Within r2SCAN+rVV10, NbBO4 in I41/amd, No. 141 is found to have a volume per atom of 8.8 A^3/atom. Experiment gives it a volume of 8.81 Å³/atom (diffraction).

Within r2SCAN+U+rVV10, Mn3Se4O12 in P-1, No. 2 is found to have a volume per atom of 13.9 A^3/atom.

GaIrSr2 in Amm2, No. 38 was studied in r²SCAN, where its shear modulus G equals 21 GPa and its Young's modulus (Y) equals 54 GPa.

Al5As3Se2S in Pmm2 was studied in HSE, where its theoretical band-gap energy equals 2.53 eV.

Within HSEsol, BiAlB2O6 in R-3, No. 148 is found to have a theoretical band-gap energy of 5.57 eV.

Within r2SCAN+rVV10, Cu4RbSe3 in P4/mmm, No. 123 is found to have a volume per atom of 19.7 A^3/atom.

Within the bands' velocities (r2SCAN, with PBEsol's spin-orbit correction), Sc5SbSe5 in C2/m, No. 12 is found to have a ħω_p (r²SCAN) of 3.30 eV.

Rh2CaO4 in Pnma, No. 62 was studied in G0W0@r2SCAN (with r2SCAN's spin-orbit coupling added), where its theoretical lowest direct G₀W₀ quasiparticle gap including SOC equals 2.31 eV and its theoretical E_g,dir − E_g (G0W0+SOC) equals 0.02 eV.